compound; symmetry; case; theory; remark; result; experiment
NbW; Cmmm; under 3 GPa pressure; DFT (PBE); -; "longest Nb bond length in the first coordination shell 2.800 Å; volumetric change -1.237 %"; -
NiAs-type chromium antimonide; -; -; DFT (PBEsol); -; minimum optical phonon frequency ω_min at the Γ point (imaginary modes negative) 140.9 cm-1; -
Se; P3121; -1.5% biaxial strain in the (0001) plane; PBEsol+D3(BJ); -; volume per atom 21.8 Å^3/atom; unstrained Se (P3121): volume 27.26 Å³/atom (diffraction)
Pb2Sn2I7Br; -; sheet, +4% biaxial strain in its plane; DFT (r2SCAN); doubtful; VBM depth below vacuum 6.42 eV; -
HfNb2N3; P4/mmm; -; PET-OMAD-S (machine-learned potential); -; E_form -1.44 eV/atom; -
PdCu5Sn2; Pm; -1% uniaxial strain along [100]; DFT (PBEsol); -; volume per atom 14.2 Å^3/atom; -
TaNbSe5; Amm2; -; PET-OMat-S (machine-learned potential); -; volume per atom 29.0 Å^3/atom; -
Zr2CoRuNi2Si4; C222; -; DFT (r2SCAN); -; volume per atom 14.0 Å^3/atom; -
Ba3ZrTi2O9; P4mm; +1% axial strain in the [001] direction; rigid-ion Morse (force field); doubtful; volume per atom 13.6 Å^3/atom; -
Sc2GaAlO6; Cm; under 2.5 GPa pressure; WC; -; calculated E_gap 3.76 eV; -
cubic cesium silver indium chloride; -; -; HSE06@PBE; -; calculated E_gap 2.26 eV; -
CrGeTe2; Pnnm; +0.8% biaxial strain in the (001) plane; BLYP; -; "mean density of states in a window of roughly ±0.2 eV centred on EF 0.244 states/eV per atom; spin polarization near EF 99.00 %; largest atomic spin magnetic moment 3.821 μ_B"; -